MACE-MPA-0 (machine-learned potential) run on Ge2 O6 Ti1 [C222, No. 21] finished: V/N = 18.0 A^3/atom
PET-MAD-S 1.6 (machine-learned potential) run on AgSn2 [I4/mmm] finished: V/N = 23.4 A^3/atom
PBE run on Pt3PdSi4 [Pmc21] finished: V/N = 15.3 A^3/atom
PET-MAD-S 1.6 (machine-learned potential) run on As2 Ga1 In2 Sb1 [Imm2, No. 44] finished: V/N = 28.5 A^3/atom
PET-OMAD-S (machine-learned potential) run on ordered ZnSe0.5Te0.25S0.25 [I-42m, No. 121] finished: V/N = 22.8 A^3/atom
PET-MAD-S 1.6 (machine-learned potential) run on GaBP2 [P3m1] finished: V/N = 15.7 A^3/atom
SevenNet-0 (machine-learned potential) run on L12 Pt3Ni [Pm-3m, No. 221] (remark: not the ground state) finished: V/N = 14.6 A^3/atom
r2SCAN run on SnSi [Imm2] finished: V/N = 28.6 A^3/atom
PBEsol run on C14 SrMg2 [P63/mmc] finished: V/N = 30.4 A^3/atom; vs measured: volume 31.40 Å³/atom (diffraction)
Stillinger-Weber (force field) run on ordered Cd0.5Zn0.5Se [P3m1, No. 156] finished: V/N = 25.1 A^3/atom
PBE+D3(BJ) run on Mo1 Re1 Te8 W2 [Pm, No. 6] finished: V/N = 24.6 A^3/atom
PBE run on As3 Br4 P1 Pd4 [P1, No. 1] finished: V/N = 23.4 A^3/atom
r2SCAN run on ordered Sc1.5Al0.5YN3 [C2, No. 5] finished: V/N = 12.1 A^3/atom
PET-OMAD-S (machine-learned potential) run on Cl1 V2 [C222, No. 21] finished: V/N = 14.2 A^3/atom
SevenNet-l3i5 (machine-learned potential) run on Fe1 Mn1 S1 Se1 [R3m, No. 160] finished: V/N = 13.9 A^3/atom
SevenNet-l3i5+D3(BJ) (machine-learned potential) run on ordered Ga0.75Al0.25Sb [Cm, No. 8] finished: V/N = 28.1 A^3/atom
PET-OMat-S (machine-learned potential) run on 2H-Ag finished: V/N = 17.9 A^3/atom; vs measured: volume 17.81 Å³/atom (diffraction)
revPBE run on K10Au2As3P [P3m1] finished: V/N = 36.7 A^3/atom
rigid-ion Morse (force field) run on ordered Zr0.5Ti0.5O2 [I-4m2, No. 119] finished: V/N = 12.9 A^3/atom
PET-OMat-S (machine-learned potential) run on Ag1 Au1 S1 Se1 [R3m, No. 160] finished: V/N = 24.7 A^3/atom
PET-OMat-S (machine-learned potential) run on Ag2 Ce1 Se4 Y1 [C2/m, No. 12] finished: V/N = 25.0 A^3/atom
SevenNet-0 (machine-learned potential) run on ordered LiTa0.5Nb0.5O3 [R3, No. 146] finished: V/N = 11.0 A^3/atom
PBEsol run on ordered CsPbBr1.5Cl1.5 [Fmmm, No. 69] finished: V/N = 37.8 A^3/atom
SevenNet-0 (machine-learned potential) run on Sc2InN3 [I4/mmm] finished: V/N = 12.0 A^3/atom